wurtzite MgS (P63mc) | GGA-PBEsol | elastic modulus C13: 43.79 GPa | elastic modulus C33: 77.19 GPa | elastic modulus C44: 17.67 GPa | Poisson's ratio from the Hill-averaged bulk and shear moduli: 0.361 | v_L (polycrystal): 6.256 km/s | polycrystalline transverse sound velocity: 2.921 km/s
zinc-blende ZnS (F-43m), +3% uniaxial strain along [001], other dimensions held | TASK | electron effective mass: 0.24 m₀ [experimental value: unstrained ZnS (zincblende, F-43m): electron mass 0.3 m_e (298 K)]
rhombohedral ZnCSe3 (R-3c) | MACE-MPA-0+D3(BJ) (machine-learned potential) | volume: 20 A^3/atom
rock-salt NaCl (Fm-3m), -0.75% biaxial strain in the (001) plane | SevenNet-0+D3(BJ) (machine-learned potential) | lowest Γ-point phonon frequency excluding acoustic modes (imaginary reported as negative): 163.9 1/cm
Li (Im-3m), at 3 GPa | GGA-PBE | volume: 17 A^3/atom [experimental value: Li (Im-3m) at ambient pressure: volume 21.61 Å³/atom (293 K, diffraction)]
α-Ta2C, -3.6% biaxial strain in the (0001) plane, other dimensions held | PET-MAD-S 1.6 (machine-learned potential) (remark: without LO-TO splitting) | top zone-centre optical mode: 670 1/cm
zinc-blende BeSe (F-43m), +1.5% uniaxial strain along [111], other dimensions held | GW (G0W0@PBE) | computed minimum direct energy gap: 5.619 eV [experimental value: unstrained BeSe (zincblende, F-43m): smallest direct gap 5.5 eV (direct gap at zone centre)]
blue gold (AuIn2), +3% biaxial strain in the (111) plane | GGA-PBEsol | lowest Γ-point phonon frequency excluding acoustic modes (imaginary reported as negative): 102.9 1/cm | phonon-limited in-plane resistivity ρ_ab at 300 K: 8.212 uOhm cm | phonon resistivity ρ_ph parallel to c at T = 300 K: 8.246 uOhm cm | e-ph coupling constant: 0.400 | electron MFP at 300 K: 14.71 nm [experimental value: unstrained AuIn2 (Fm-3m): resistivity 6.3 μΩ cm (273 K)]
tetragonal MgZnS2 (P-4m2) | HSE06@PBE | computed band gap: 3.8 eV
cubic NaI (Fm-3m) | PET-OMAD-S (machine-learned potential) | volume: 33 A^3/atom [experimental value: volume 33.90 Å³/atom (diffraction)]
tetragonal Al2AsSb (P-4m2), -2.4% uniaxial strain along [001] | DFT-LDA | volume: 25 A^3/atom
trigonal Al3AsSb2 (P3m1) | LAK | elastic modulus C13: 26.72 GPa | elastic modulus C33: 122.2 GPa | elastic modulus C44: 33.28 GPa | Poisson's ratio from the Hill-averaged bulk and shear moduli: 0.233 | Vickers hardness (empirical model): 5.615 GPa | v_L (polycrystal): 5.227 km/s
orthorhombic Ta2CSi (Pmm2), on the lattice of W2CSi | GGA-PBE | computed band gap: 0.0 eV
tetragonal Ti2ZrC3 (I4/mmm) | DFT-LDA | computed band gap: 0.0 eV
CsCl-type TiOs | DFT-LDA | density of states N(E) averaged over approximately E_F ± 0.4 eV: 0.226 states/eV per atom
CuPt-ordered In2PAs (R3m) | PET-OMAD-S (machine-learned potential) | VRH shear modulus G: 27.74 GPa | Young's modulus (Voigt–Reuss–Hill average): 71.91 GPa | elastic modulus C11: 102.9 GPa | elastic modulus C12: 40.74 GPa | elastic modulus C13: 32.98 GPa | elastic modulus C33: 109.6 GPa
monoclinic Mg6Sb3As (Cm) | PET-OMAD-S (machine-learned potential) | polycrystalline transverse sound velocity: 2.002 km/s | θ_D^el: 230.3 K
SnHfO4 (Cmmm) | GGA-PBEsol | VRH shear modulus G: 96.12 GPa | Young's modulus (Voigt–Reuss–Hill average): 249.7 GPa | Poisson's ratio from the Hill-averaged bulk and shear moduli: 0.299 | v_L (polycrystal): 6.437 km/s | polycrystalline transverse sound velocity: 3.448 km/s
cubic KBr (Fm-3m), on the lattice of RbBr | GGA-PBEsol | mean nearest-neighbour distance: 3.424 angstrom | K-site bond length averaged over the 6 nearest neighbours: 3.424 angstrom
tetragonal W3Re (P42/mmc) | MACE-MPA-0 (machine-learned potential) (remark: without LO-TO splitting) | top zone-centre optical mode: 221 1/cm
CaO, +2.4% biaxial strain in the (001) plane | GGA-PBEsol | density: 3.299 g/cm3 | mean nearest-neighbour distance: 2.360 angstrom | shortest center-to-vertex distance in the O coordination polyhedron: 2.360 angstrom | longest O bond length in the first coordination shell: 2.445 angstrom | lattice strain perpendicular to the (001) planes: -1.164 % [experimental value: unstrained CaO (Fm-3m): density 3.32 g/cm³ (293 K, approximate)]
tetragonal ScInN2 (P4/mmm), +5.4% shear strain between [001] and [110] | GGA-PBEsol | v_L (polycrystal): 7.356 km/s | polycrystalline transverse sound velocity: 4.281 km/s | θ_D^el: 619.9 K
trigonal BAlN2 (P3m1) | GGA-PBEsol | elastic modulus C33: 640.1 GPa | elastic modulus C44: 120.3 GPa | Poisson's ratio from the Hill-averaged bulk and shear moduli: 0.261 | Vickers hardness (empirical model): 21.71 GPa | v_L (polycrystal): 11.55 km/s | polycrystalline transverse sound velocity: 6.571 km/s
cubic KF (Fm-3m) | rSCAN | computed band gap: 6.9 eV [experimental value: band gap 10.9 eV]
GaAlPSb (Pmm2) | PET-OMat-S (machine-learned potential) | volume: 25 A^3/atom
rock-salt SrO, +1.5% biaxial strain in the (001) plane | GGA-PBEsol (remark: without LO-TO splitting) | top zone-centre optical mode: 228 1/cm [experimental value: unstrained SrO (Fm-3m): highest zone-centre phonon 224.2 cm⁻¹ (TO mode)]
tetragonal AlB2N3 (I-4m2), -0.8% biaxial strain in the (001) plane | MACE-MPA-0+D3(BJ) (machine-learned potential) | energy relative to the unstrained structure: 1.473 meV per atom | average in-plane normal stress (+ tensile, − compressive): -4.126 GPa
NaPCO (R3m) | GGA-PBEsol | static dielectric constant κ: 10
GaAs, at 2 GPa | PBE0 | computed band gap: 2.2 eV [experimental value: GaAs (F-43m) at ambient pressure: band gap 1.43 eV (bulk)]
L12 ZrAl3 (Pm-3m) | PET-OMAD-S (machine-learned potential) (remark: without LO-TO splitting) | top zone-centre optical mode: 312 1/cm
famatinite Cu3SbS4 | optB88-vdW | density of states N(E) averaged over approximately E_F ± 0.2 eV: 0.265 states/eV per atom
tetragonal PdSiGe (I-4m2) | r²SCAN (remark: without LO-TO splitting) | top zone-centre optical mode: 213 1/cm